{"formula": "GaMgN4ScSn", "sg": "Pm", "case": "(100) in-plane biaxial strain of +2.4%", "xc": "PW91", "average volume per atom [A^3/atom]": 14}
{"formula": "CuPbZr", "sg": "P63/mmc", "xc": "DFT-PBE", "average volume per atom [A^3/atom]": 20}
{"formula": "Fe6Ge3LiSn", "sg": "R3m", "case": "(0001) in-plane biaxial strain of -2.4%", "xc": "DFT-PBE", "average volume per atom [A^3/atom]": 13}
{"formula": "CaCuV4O12", "sg": "P-1", "case": "+0.75% biaxial strain in the (001) plane", "xc": "PET-OMat-S (machine-learned potential)", "average volume per atom [A^3/atom]": 14}
{"formula": "Co2NiSi6", "sg": "P-3m1", "xc": "DFT-PBE", "average volume per atom [A^3/atom]": 13}
{"formula": "Mn2ZnS3", "sg": "C2/m", "case": "Immm order", "xc": "PET-OMat-S (machine-learned potential)", "remark": "not the ground state", "average volume per atom [A^3/atom]": 17}
{"formula": "CoCuMn2Sb2", "sg": "P-4m2", "case": "(100) in-plane biaxial strain of +3%", "xc": "DFT-PBEsol", "average volume per atom [A^3/atom]": 17}
{"formula": "BiTaO4", "sg": "I-4m2", "case": "at 5 GPa", "xc": "vdW-DF-C09", "average volume per atom [A^3/atom]": 15, "observed": "BiTaO4 (Pnna) at ambient pressure: volume 13.72 Å³/atom (diffraction)"}
{"formula": "Fe3Li3O8Pd", "sg": "R-3m", "case": "(0001) in-plane biaxial strain of +1.6%", "xc": "DFT-PBEsol", "average volume per atom [A^3/atom]": 10}
{"formula": "zinc-blende GeSi", "case": "external pressure of 4 GPa", "xc": "DFT-r2SCAN", "average volume per atom [A^3/atom]": 20}
{"formula": "SnGeSi4N8", "sg": "Pm", "xc": "DFT-r2SCAN", "average volume per atom [A^3/atom]": 12}
{"formula": "AlB5N6", "sg": "P-62m", "case": "-1.5% uniaxial deformation along [1-100]", "xc": "PET-MAD-S 1.6+D3(BJ) (machine-learned potential)", "average volume per atom [A^3/atom]": 9}